{"formula": "MgS", "sg": "F-43m", "xc": "LDA", "remark": "without LO-TO splitting", "highest phonon wavenumber at q = 0 (without LO–TO splitting) [1/cm]": 344, "expt.": "MgS (Fm-3m): highest zone-centre phonon = 240 cm⁻¹ (infrared spectroscopy)"}
{"formula": "NbSSe", "case": "sheet", "xc": "PW91", "mean density of states in a window of roughly ±0.2 eV centred on E_F [states/eV per atom]": 0.946}
{"formula": "Si4GeC3", "sg": "P-43m", "case": "+1% uniaxial strain along [111], other dimensions held", "xc": "PBE", "⟨d_NN⟩ [Å]": 2.013, "shortest Ge–neighbor distance in the first coordination shell [Å]": 2.229, "longest Ge bond length in the first coordination shell [Å]": 2.234}
{"formula": "PtSeTe", "sg": "P-6m2", "xc": "rev-vdW-DF2", "formation energy [eV atom⁻¹]": -0.04}
{"formula": "W3MoO12", "sg": "Amm2", "case": "ε_[010] = +2.4%, uniaxial", "xc": "r2SCAN", "a [Å]": 5.249, "lattice parameter b [Å]": 10.88, "c-axis lattice parameter [Å]": 7.916, "mass density [g/cc]": 6.170, "⟨d_NN⟩ [Å]": 1.826, "shortest O–neighbor distance in the first coordination shell [Å]": 1.724}
{"formula": "HfTiO4", "sg": "Pmmm", "xc": "PBE0", "calculated E_g (direct) [eV]": 4.196}
{"formula": "TaNiSi", "sg": "F-43m", "xc": "LDA", "V/N [A^3/atom]": 14.4}
{"formula": "Nb3Mo3AgAl", "sg": "Pmm2", "case": "+2.4% uniaxial strain along [010], other dimensions held", "xc": "LDA", "mean density of states in a window of roughly ±0.2 eV centred on E_F [states/eV per atom]": 1.105}
{"formula": "Ti2Sn3S5Se5", "sg": "P3m1", "case": "-1.5% biaxial strain in the (0001) plane", "xc": "PBE+D3(BJ)", "calculated E_g [eV]": 0.00}
{"formula": "CoNi2B3", "sg": "Amm2", "xc": "SevenNet-l3i5 (machine-learned potential)", "V/N [A^3/atom]": 8.0}
{"formula": "cubic perovskite CaZrO3", "case": "at 4.5 gigapascals", "xc": "LDA", "calculated E_g [eV]": 3.35}
{"formula": "Mg2HfGeO6", "sg": "R3", "xc": "PW91", "remark": "doubtful", "m_h* (harmonic average over directions) [m₀]": 1.740}